Q: What does PBE0@PBE give for MgO (space group Fm-3m)?
A: The computed band gap is 6.9 eV.
Experiment gives it a band gap of 7.8 eV (magnesia).

Q: What does r2SCAN+rVV10 give for an ultrathin sheet of HfGeSe₃S?
A: The density of states within about 0.4 eV of the Fermi level is 0.198 states/eV per atom.

Q: What does PET-OMAD-S (machine-learned potential) give for a Ca₃Hg₂(100) slab (space group P4/mbm, #127) (t_film = 8.4 Å)?
A: The surface energy is 0.7 J/m2.

Task: estimate the PBEsol+D3 result for the (001) surface of AuGa (space group Pnma) (9.4 Å film).
Answer: computed band gap 0.0 eV
As measured, bulk AuGa (Pnma) has a band gap of 0 eV (a metal, no gap).

Q: What does PBE0@PBE give for an InAl₂BP₄(11-20) slab (space group P3m1, #156) (t_film = 5.6 Å)?
A: The computed band gap is 1.8 eV.

Task: estimate the PBE result for an In₂Ga₃P₅(010) slab (space group Cm, #8) (t_film = 6.0 Å).
Answer: electron affinity 4.7 eV

Q: What does HSE06@PBE give for an Ag_Sr center in SrCdF₄ (space group R-3m, #166) (1 out of 4) (remark: doubtful)?
A: The computed widest gap near the Fermi level is 2.612 eV.

Task: estimate the PBE result for WMoO₆ (space group P2₁, #4).
Answer: volume 14 Å³/atom

Task: estimate the PBE result for a slab model of the (111) surface of Sc (thickness of about 8 Å, with substitution of the outermost Sc by Ti).
Answer: density of states within about 0.2 eV of the Fermi level 2.005 states/eV per atom, spin polarisation near the Fermi level 15.11 % and largest spin moment on one atom 1.356 μB

Q: What does PET-MAD-S 1.6 (machine-learned potential) give for Ta₂W₂Mo (space group I4mm, #107)?
A: The bulk modulus is 187 GPa.

Q: What does HSE06 give for a neutral Oᵢ center in SnPtSSe₃ (space group Pm, #6) (24 atoms per supercell)?
A: The computed widest gap near the Fermi level is 0.749 eV and the computed gap between filled and empty levels is 0.749 eV.

Q: What does r2SCAN give for a neutral S interstitial in Cd2SSe (space group P3m1) (36-atom cell)?
A: The largest shift of a host atom is 1.109 Å.

Q: What does SevenNet-0 (machine-learned potential) give for Ba₂CaPbNb₄O₁₂ (space group I4/mmm, #139)?
A: The shear modulus (Hill average) is 59.32 GPa, the Young's modulus (Hill average) is 159.3 GPa, the highest zone-centre vibration of the computed cell is 693.0 cm⁻¹, the Poisson's ratio (Hill average) is 0.343, the longitudinal speed of sound in a polycrystal is 6.194 km/s and the transverse speed of sound in a polycrystal is 3.029 km/s.

Task: estimate the PET-MAD-S 1.6 (machine-learned potential) result for Li₂HCl (space group R-3m, #166) (remark: without LO-TO splitting).
Answer: top optical phonon 751 cm-1

Q: What does r2SCAN+rVV10 give for PbS (space group P6₃mc, #186)?
A: The lattice constant a is 4.088 Å and the lattice constant c is 7.461 Å.

Q: What does PBE give for a Li₂VO₃(010) slab (space group Cc, #9) (t_film = 4.2 Å)?
A: The net moment is 0.2 μB/atom.

Q: What does LAK give for a neutral v_W center in TiW (space group Pm-3m, #221) (32-atom simulation cell, W-rich chemical potentials) (remark: doubtful: it includes the strain energy of another functional's geometry)?
A: The defect formation energy is 1.4 eV.

Q: What does PBEsol give for a TaAs(110) slab (space group I4₁md, #109) (t_film = 4.9 Å)?
A: The surface energy is 1.8 J/m2.

Task: estimate the SevenNet-0 (machine-learned potential) result for VGaO₃ (space group R-3, #148).
Answer: volume 10 Å³/atom

Q: What does HSE06 give for a neutral S vacancy (site 3 of 3) in Mo2S3Se (space group P3m1) (24-atom cell)?
A: The computed widest gap near the Fermi level is 0.574 eV and the computed gap between filled and empty levels is 0.574 eV.
In the lab, Mo2S3Se (alloy, P63/mmc) shows an optical gap of 1.79 eV (1 layer, photoluminescence).

Task: estimate the PBEsol result for a N_S center (next to 2 Sn and 1 Zr) in HfZrSn₂S₄Se₄ (space group C2/m, #12) (25% N-doped).
Answer: computed widest gap near the Fermi level 0.208 eV and computed gap between filled and empty levels 0.000 eV

Task: estimate the MACE-MPA-0 (machine-learned potential) result for the (110) surface of PbSnS2 (space group Pmc21) (8.9 Å film).
Answer: surface energy 0.2 J/m2

Task: estimate the PW91 result for SnSi₃Ge₄ (space group P-43m, #215).
Answer: volume 24 Å³/atom

Task: estimate the PBEsol result for a Ge_As center (site 2 of 4) in Ga₅As₄Sb (space group Cm, #8) (1 out of 12) (remark: doubtful: it includes the strain energy of another functional's geometry).
Answer: substitution energy 0.8 eV